DFT results

compound	space group	case	experiment	theory	remark	volume [Å³/atom]
cubic indium digermanate	-	under 6 GPa pressure	In2Ge2O7 (C2/m) at ambient pressure: volume 12.54 Å³/atom (diffraction)	DFT (r2SCAN)	-	10
tetragonal ZrTiO₄ (zirconium titanate)	P4̄m2, #115	under 4 GPa pressure	-	DFT (PBE)	-	11
trigonal yttrium scandium gallium nitride YScGaN₃	P3m1, #156	-	-	PET-OMAD-S (machine-learned potential)	-	12
trigonal silver zinc titanium oxide Ag₂ZnTiO₄	P3̄m1, #164	-	-	DFT (PBEsol)	-	12
cubic lead bismuth tantalum oxide Pb₂BiTaO₆	Fm3̄m, #225	-	-	PET-MAD-S 1.6 (machine-learned potential)	-	15
monoclinic Au₃CuSn₄ intermetallic	P2/m, #10	-3% [001] uniaxial strain	-	DFT (r2SCAN)	-	22
monoclinic hafnium niobium nitride Hf₅NbN₆	C2/m, #12	-	-	DFT (r2SCAN)	-	11
Cd5Se2Te3	I-4m2	-	-	DFT (r2SCAN)	-	33
orthorhombic hafnium tantalum silicide HfTaSi₂	Pmmm, #47	-	-	PET-MAD-S 1.6 (machine-learned potential)	-	17
orthorhombic SnO (tin(II) oxide)	Cmc2₁, #36	-	volume 19.88 Å³/atom (diffraction)	rev-vdW-DF2	-	18
tetragonal lead titanium tin oxide PbTi₂SnO₆	P4mm, #99	-	-	MACE-MPA-0 (machine-learned potential)	doubtful: it relaxed to a cell whose proportions differ from the given one's by over 8%	15
orthorhombic Ga₄P₃As	Amm2, #38	-	-	GFN1-xTB (tight binding)	-	23
orthorhombic tungsten titanium vanadium oxide WTi₂VO₈	C222, #21	-	-	SevenNet-0 (machine-learned potential)	doubtful: it relaxed to a cell whose proportions differ from the given one's by over 8%	12
hexagonal Fe₇Sn₄ intermetallic	P6̄m2, #187	-	-	PET-OMat-S (machine-learned potential)	-	16
tetragonal silver indium silicide Ag₆InSi	P4/mmm, #123	-	-	DFT (PBE)	-	18
LiAuSb	F-43m	-	-	PET-OMat-S (machine-learned potential)	-	22
trigonal In₃PAs₂	P3m1, #156	+1% [0001] uniaxial strain	-	PET-OMat-S (machine-learned potential)	-	29
trigonal Co₉Cu₅ intermetallic	P3m1, #156	-	-	DFT (PBEsol)	-	11
monoclinic GeSi₅N₈	Pm, #6	-1% (001) biaxial strain	-	PET-OMAD-S+D3(BJ) (machine-learned potential)	-	11
orthorhombic In₃PSb₂	Cmmm, #65	-	-	DFT (PBE)	doubtful: the cell's symmetry or starting geometry may have kept it from a lower structure	27
tetragonal AgI	P4/nmm	+3% biaxial strain in the (001) plane	unstrained AgI (P6mm): volume 34.45 Å³/atom (diffraction)	GFN1-xTB (tight binding)	doubtful: it relaxed to a cell whose proportions differ from the given one's by over 8%	32
Al8P3As5	Pm	-3.6% uniaxial strain along [001]	-	DFT (LDA)	-	21
tetragonal EuAl₄ intermetallic	I4/mmm, #139	-	-	SevenNet-l3i5 (machine-learned potential)	-	21
rhombohedral indium gallium aluminum oxide In₂GaAlO₆	R3, #146	+1.6% (0001) biaxial strain	-	SevenNet-0 (machine-learned potential)	-	11